Computed values

| Compound | Space group | Case | Method | Remark | Result | measured |
|---|---|---|---|---|---|---|
| B2 ZrRu | No. 221 | - | DFT (r2SCAN) | - | enthalpy of formation -0.72 eV atom⁻¹ | formation enthalpy -150 kJ/mol (calorimetry) |
| Bi3 Cl1 O4 | No. 15 | - | optB88-vdW | - | enthalpy of formation -1.42 eV atom⁻¹ | - |
| O4 Tb1 V1 | No. 141 | - | MS2 | - | enthalpy of formation -3.11 eV atom⁻¹ | - |
| rock-salt YbTe | - | - | rev-vdW-DF2 | - | cell volume per atom 30.2 Å3/atom | volume 32.31 Å³/atom (diffraction) |
| CuSO4·5H2O | P-1 | - | RPBE | it relaxed far from the starting structure | enthalpy of formation -0.92 eV atom⁻¹ | formation enthalpy -2279.7 kJ/mol for CuSO4(H2O)5 |
| Bi12 Ge1 O20 | No. 197 | at the r²SCAN equilibrium geometry | DFT (PBEsol) | on the structure from r²SCAN, of the electrons alone, at long wavelengths | refractive index 2.51; double refraction 0.000 | refractive index 2.55 (body-centred cubic, at 510 nm, 298 K) |
| Bi4 Cs1 Te6 | No. 12 | - | LAK | - | lattice constant a 54.463 Å; length of lattice vector b 4.542 Å; unit cell dimension c 14.890 Å; crystallographic angle β 99.45 degrees | a = 51.92, b = 4.402, c = 14.512 Å (single crystal, 293 K, single-crystal X-ray diffraction, on the paper's own axes) |
| B6 Ce1 | No. 221 | - | revPBE+D3 | - | enthalpy of formation -0.52 eV atom⁻¹ | formation enthalpy -351.6 kJ/mol (298 K) |